Simulation summary

crystal	space group	case	lab value	theory	remark	result
WTi2IrO8	Cmm2	F substituting for O (site 2 of 4), 6.25% F	-	DFT (r2SCAN)	-	unit-cell parameter a 6.715 Å; b lattice parameter 6.671 Å; length of lattice vector c 5.813 Å; mean distance between the dopant and its 3 nearest neighbours 2.150 Å; volumetric strain based on volume per atom 1.038 %
Al4Ga3N7	Cm	substitutional iron on the gallium site (Fe_Ga) (site 3 of 3), site fraction 1/6	-	DFT (r2SCAN)	-	unit-cell parameter a 13.64 Å; b lattice parameter 3.131 Å; length of lattice vector c 7.667 Å; mean distance between the dopant and its 4 nearest neighbours 1.962 Å; volumetric strain based on volume per atom 0.214 %
Ni4CaO8	R-3m	substitutional silicon on the oxygen site (Si_O) (site 1 of 2), site fraction 1/16	-	DFT (r2SCAN)	-	unit-cell parameter a 5.672 Å; length of lattice vector c 16.22 Å
CaIrO3-type MgSiO3	-	substitutional lead on the silicon site (Pb_Si), 16.7% Pb doping	-	hybrid DFT (HSE06)	-	unit-cell parameter a 2.775 Å; b lattice parameter 9.284 Å; length of lattice vector c 6.868 Å; mean distance between the dopant and its 6 nearest neighbours 2.094 Å; volumetric strain based on volume per atom 9.489 %
In8N5P3	Pm	-	-	DFT (r2SCAN)	-	unit-cell parameter a 6.517 Å; b lattice parameter 3.761 Å; length of lattice vector c 12.39 Å
Hf2Ge	I4/mcm	substitutional barium on the hafnium site (Ba_Hf), site fraction 1/16	-	DFT (r2SCAN)	-	unit-cell parameter a 6.675 Å; length of lattice vector c 5.359 Å; mean distance between the dopant and its 15 nearest neighbours 3.321 Å; volumetric strain based on volume per atom 3.643 %
PtZn3	Pm-3m	Co substituting for Pt, 1 in 8	-	DFT (r2SCAN)	-	unit-cell parameter a 3.806 Å; mean distance between the dopant and its 12 nearest neighbours 2.634 Å; volumetric strain based on volume per atom -1.159 %
Nb2Fe3Co	P63/mmc	-	-	DFT (r2SCAN)	-	unit-cell parameter a 4.887 Å; length of lattice vector c 7.892 Å
NiMo2W2	P1	-	-	DFT (r2SCAN)	-	unit-cell parameter a 3.196 Å; b lattice parameter 5.096 Å; length of lattice vector c 5.092 Å; D_calc 13.74 g/cm^3; avg. NN distance rNN 2.648 Å; mean bond length at the Ni site for 14-fold coordination 2.862 Å
GaCoIrV	F-43m	-	-	DFT (r2SCAN)	-	unit-cell parameter a 5.931 Å
inverse spinel Fe3O4	-	substitutional zirconium on the iron site (Zr_Fe) (4-fold site), site fraction 1/12	-	DFT (r2SCAN)	-	unit-cell parameter a 8.502 Å; mean distance between the dopant and its 4 nearest neighbours 1.980 Å; volumetric strain based on volume per atom 1.835 %
AlTa2HfC2	P6_3/mmc	substitutional boron on the carbon site (B_C), site fraction 1/16	-	DFT (r2SCAN)	-	unit-cell parameter a 3.154 Å; length of lattice vector c 19.17 Å; mean distance between the dopant and its 6 nearest neighbours 2.260 Å; volumetric strain based on volume per atom 0.469 %
chalcopyrite GaCuTe2	I-42d	substitutional lead on the copper site (Pb_Cu), doped at 1 in 8, biaxially strained by +2% in the (001) plane	-	DFT-PBEsol	-	unit-cell parameter a 6.104 Å; length of lattice vector c 12.10 Å; mean distance between the dopant and its 4 nearest neighbours 3.034 Å; volumetric strain based on volume per atom 3.677 %
AlCaB3O7	Cmme	-	a = 7.97, b = 11.722, c = 4.374 Å (diffraction, on the paper's own axes)	hybrid DFT (HSE06)	-	unit-cell parameter a 7.960 Å; b lattice parameter 11.69 Å; length of lattice vector c 4.369 Å
TiSiC2	P-4m2	substitutional nitrogen on the carbon site (N_C), site fraction 1/16	-	DFT (r2SCAN)	-	unit-cell parameter a 3.174 Å; length of lattice vector c 4.635 Å; mean distance between the dopant and its 4 nearest neighbours 1.956 Å; volumetric strain based on volume per atom -0.596 %
Mo4Hf2CN5	C2	-	-	DFT (r2SCAN)	-	unit-cell parameter a 8.799 Å; b lattice parameter 5.088 Å; length of lattice vector c 6.440 Å
Ti2MoPd	Fm-3m	-	-	DFT (r2SCAN)	-	unit-cell parameter a 6.266 Å; D_calc 8.049 g/cm^3; avg. NN distance rNN 2.713 Å; min. internuclear distance 2.713 Å
GaIn3As2Sb2	Amm2	substitutional cadmium on the indium site (Cd_In) (site 2 of 2), site fraction 1/12	-	DFT (r2SCAN)	-	unit-cell parameter a 4.376 Å; b lattice parameter 8.815 Å; length of lattice vector c 12.53 Å; mean distance between the dopant and its 4 nearest neighbours 2.696 Å; volumetric strain based on volume per atom -0.233 %
WMo2VS8	P-6m2	-	-	r2SCAN+D3(BJ)	-	unit-cell parameter a 3.168 Å; length of lattice vector c 24.53 Å
TiSi4C5	Imm2	substitutional nitrogen on the carbon site (N_C) (next to 4 Si), site fraction 1/25	-	DFT (r2SCAN)	-	unit-cell parameter a 3.108 Å; b lattice parameter 15.80 Å; length of lattice vector c 4.406 Å; mean distance between the dopant and its 4 nearest neighbours 1.922 Å; volumetric strain based on volume per atom -0.482 %
M'-YTaO4	P2/c	Se substituting for O (4-fold site), 12.5% Se	-	hybrid DFT (HSE06)	-	unit-cell parameter a 5.273 Å; b lattice parameter 6.121 Å; length of lattice vector c 5.484 Å; mean distance between the dopant and the closest atom 2.498 Å; volumetric strain based on volume per atom 17.72 %
PdRbCsS2	Imm2	-	-	hybrid DFT (HSE06)	-	unit-cell parameter a 3.679 Å; b lattice parameter 7.504 Å; length of lattice vector c 10.19 Å; D_calc 4.591 g/cm^3; avg. NN distance rNN 2.822 Å; min. internuclear distance 2.387 Å
Zn3V2O8	Cmce	Ca substituting for V, 1 in 4	-	DFT (r2SCAN)	-	unit-cell parameter a 6.015 Å; b lattice parameter 12.04 Å; length of lattice vector c 8.449 Å; mean distance between the dopant and its 4 nearest neighbours 2.257 Å; volumetric strain based on volume per atom 6.243 %
Sn2InSb3	I4/mmm	substitutional tellurium on the antimony site (Te_Sb) (next to 1 In and 5 Sn), site fraction 1/15	-	DFT (r2SCAN)	-	unit-cell parameter a 4.341 Å; length of lattice vector c 18.35 Å; mean distance between the dopant and its 6 nearest neighbours 3.126 Å; volumetric strain based on volume per atom 0.469 %
SnGaAg2Sr	I4mm	-	-	DFT (r2SCAN)	-	unit-cell parameter a 4.668 Å; length of lattice vector c 10.86 Å
Sc2SSe2	Immm	As substituting for Se, 4.17% As	-	DFT (r2SCAN)	-	unit-cell parameter a 3.723 Å; b lattice parameter 5.396 Å; length of lattice vector c 11.54 Å; volumetric strain based on volume per atom -0.082 %
Al4Co5Ta	P4/mmm	-	-	DFT (r2SCAN)	-	unit-cell parameter a 2.795 Å; length of lattice vector c 15.04 Å; D_calc 8.249 g/cm^3; avg. NN distance rNN 2.454 Å; min. internuclear distance 2.426 Å
CoPSe	Pca2_1	-	-	DFT (r2SCAN)	-	unit-cell parameter a 5.577 Å; b lattice parameter 5.614 Å; length of lattice vector c 5.566 Å
Hg3Cd2S2Te3	Cm	-	-	DFT (r2SCAN)	doubtful: the k-mesh, or the interpolation on it, may be too coarse	unit-cell parameter a 7.711 Å; b lattice parameter 4.471 Å
CuSr2O2Cl2	I4/mmm	substitutional sulfur on the chlorine site (S_Cl), site fraction 1/10	-	DFT (r2SCAN)	-	unit-cell parameter a 3.963 Å; length of lattice vector c 15.73 Å; mean distance between the dopant and its 14 nearest neighbours 3.251 Å; volumetric strain based on volume per atom -0.135 %
Mg9In2Sn	P4/mmm	-	-	DFT (r2SCAN)	doubtful: the k-mesh, or the interpolation on it, may be too coarse	unit-cell parameter a 4.447 Å; length of lattice vector c 13.47 Å
Si3C	P-6m2	-	-	DFT (r2SCAN)	-	unit-cell parameter a 3.428 Å; length of lattice vector c 11.96 Å; D_calc 2.626 g/cm^3; avg. NN distance rNN 2.047 Å; min. internuclear distance 1.661 Å